Computed values

1. Lu2ScAlO6 (space group R3): HSE06 calculated largest energy gap near the Fermi level 5.832 eV, calculated ε(lowest unoccupied) − ε(highest occupied) 5.832 eV
2. β-LiFePO$_4$, point defect Ga$_{\mathrm{Fe}}$, 1 of 4 replaced: HSE06 (remark: doubtful) calculated largest energy gap near the Fermi level 1.003 eV
3. Ba3Y4O9 (space group R3): revM06 calculated largest energy gap near the Fermi level 6.197 eV, calculated ε(lowest unoccupied) − ε(highest occupied) 6.197 eV [experiment: band gap 5.59 eV (powder, diffuse reflectance)]
4. Pb$_5$SnS$_3$Se$_3$ (space group Pmm2), point defect Cl$_{\mathrm{S}}$ (site 1 of 3), 1 of 12 replaced: HSE06 calculated largest energy gap near the Fermi level 0.487 eV, calculated ε(lowest unoccupied) − ε(highest occupied) 0.000 eV
5. NbCoSi (space group F-43m), Ni substituting for Co, 1 in 16: HSE06 calculated largest energy gap near the Fermi level 1.519 eV, calculated ε(lowest unoccupied) − ε(highest occupied) 0.000 eV
6. Rb$_2$SnTe$_5$ (space group Fmmm): optB86b-vdW calculated largest energy gap near the Fermi level 0.636 eV, calculated ε(lowest unoccupied) − ε(highest occupied) 0.636 eV
7. InP: HSE12 calculated largest energy gap near the Fermi level 1.674 eV, calculated ε(lowest unoccupied) − ε(highest occupied) 1.674 eV [experiment: band gap 1.42 eV (zincblende, 0 K)]
8. CsHSe (space group R3m), point defect V$_{\mathrm{H}}^{×}$, cell size N$_{atoms}$ = 36: SCAN+rVV10 calculated largest energy gap near the Fermi level 2.353 eV, calculated ε(lowest unoccupied) − ε(highest occupied) 0.615 eV
9. SrGa$_2$S$_4$ (space group Cccm): HSEsol calculated largest energy gap near the Fermi level 3.778 eV, calculated ε(lowest unoccupied) − ε(highest occupied) 3.778 eV [experiment: SrGa2S4 (orthorhombic, Fddd): band gap 4.4 eV]
10. Cd3Zn5Te8 (space group Cm): DD-r²SCANH calculated largest energy gap near the Fermi level 1.949 eV, calculated ε(lowest unoccupied) − ε(highest occupied) 1.949 eV
11. As$_2$Se$_5$ (space group Fdd2), point defect P$_{\mathrm{As}}$, 1 of 12 replaced: DD-RSH-CAM (remark: doubtful: the cells may differ in a second way, such as a distortion that only some of them made, so their differences needn't come from the stated change) calculated largest energy gap near the Fermi level 3.010 eV, calculated ε(lowest unoccupied) − ε(highest occupied) 3.010 eV
12. rhombohedral BiAlO$_3$ (space group R3c), point defect In$_{\mathrm{Al}}$, 1 of 8 replaced: HSE06 calculated largest energy gap near the Fermi level 4.137 eV, calculated ε(lowest unoccupied) − ε(highest occupied) 4.137 eV
13. Cs$_2$RbAsF$_6$ (space group Fm$\bar{3}$m), point defect Pb$_{\mathrm{As}}$, 1 of 4 replaced: HISS calculated largest energy gap near the Fermi level 3.535 eV, calculated ε(lowest unoccupied) − ε(highest occupied) 1.704 eV, net spin magnetic moment per cell 1 μ_B, largest local magnetic moment (spin contribution) 0.277 μ_B
14. chalcopyrite AgInS$_2$ (space group I$\bar{4}$2d), point defect Na$_{\mathrm{Ag}}$, 10% Na substitution: HSE06 calculated largest energy gap near the Fermi level 1.625 eV, calculated ε(lowest unoccupied) − ε(highest occupied) 1.625 eV [experiment: undoped AgInS2 (chalcopyrite, I-42d): band gap 1.9 eV (298 K, low-temperature form)]
15. MgGa$_2$Te$_4$ (space group I$\bar{4}$), point defect Sb$_{\mathrm{Te}}$, 1 of 20 replaced: PBEsol calculated largest energy gap near the Fermi level 0.984 eV, calculated ε(lowest unoccupied) − ε(highest occupied) 0.000 eV
16. Zn$_7$S$_4$Se$_3$ (space group Cm), point defect V$_{\mathrm{S}}^{×}$ (site 4 of 4), cell size N$_{atoms}$ = 28: DD-RSH-CAM calculated largest energy gap near the Fermi level 2.696 eV, calculated ε(lowest unoccupied) − ε(highest occupied) 2.696 eV
17. Li$_2$MnSiO$_4$ (space group Pmn2$_1$): r2SCAN calculated largest energy gap near the Fermi level 2.819 eV, calculated ε(lowest unoccupied) − ε(highest occupied) 2.819 eV
18. TiSnS$_3$Se (space group P3m1), point defect V$_{\mathrm{S}}^{×}$ (site 2 of 6), cell size N$_{atoms}$ = 36: PBE0 calculated largest energy gap near the Fermi level 1.208 eV, calculated ε(lowest unoccupied) − ε(highest occupied) 1.208 eV
19. CuSn$_2$GaO$_4$ (space group C2/m), point defect V$_{\mathrm{O}}^{×}$ (next to 1 Cu, 2 Ga and 1 Sn), cell size N$_{atoms}$ = 32: HSE06 calculated largest energy gap near the Fermi level 1.178 eV, calculated ε(lowest unoccupied) − ε(highest occupied) 1.178 eV
20. BeZnSe$_2$ (space group Pna2$_1$), point defect Bi$_{\mathrm{Se}}$ (site 1 of 2), 1 of 16 replaced: TPSSh calculated largest energy gap near the Fermi level 1.745 eV, calculated ε(lowest unoccupied) − ε(highest occupied) 0.593 eV, net spin magnetic moment per cell 1 μ_B, largest local magnetic moment (spin contribution) 0.309 μ_B
21. scheelite-type YVO$_4$, point defect In$_{\mathrm{V}}$, 1 of 4 replaced: DD-r²SCANH (remark: doubtful) calculated largest energy gap near the Fermi level 2.598 eV [experiment: undoped YVO4 (I41/amd): band gap 3.78 eV (optical absorption)]
22. Ga$_8$Te$_3$SeS$_4$ (space group P1), point defect Te$_{\mathrm{i}}^{×}$, cell size N$_{atoms}$ = 32: LDA calculated largest energy gap near the Fermi level 0.508 eV, calculated ε(lowest unoccupied) − ε(highest occupied) 0.508 eV
23. Al$_4$CO$_4$ (space group Cmc2$_1$), point defect Pd$_{\mathrm{Al}}$ (site 2 of 3), 1 of 24 replaced: HSE06 calculated largest energy gap near the Fermi level 2.067 eV, calculated ε(lowest unoccupied) − ε(highest occupied) 2.067 eV, net spin magnetic moment per cell 1 μ_B, largest local magnetic moment (spin contribution) 0.634 μ_B
24. alpha-MoO$_3$, point defect Mn$_{\mathrm{Mo}}$, 25% Mn substitution: HSE06 calculated largest energy gap near the Fermi level 1.594 eV, calculated ε(lowest unoccupied) − ε(highest occupied) 1.594 eV, net spin magnetic moment per cell 1 μ_B, largest local magnetic moment (spin contribution) 1.241 μ_B [experiment: undoped MoO3 (Pnma): optical gap 3.05 eV]